Calculated properties

With DFT-r2SCAN, we obtain for orthorhombic Y3Ru3Zn8 (space group Immm) a density of states at the Fermi level of 0.47 per eV per atom.
Experimentally, CsFeCl3·2H2O (Pcca) has a volume of 16.76 Å³/atom (diffraction). With r²SCAN+U, we obtain for CsFeCl3·2H2O (space group Pcca) a mean atomic volume of 17 Å^3/atom.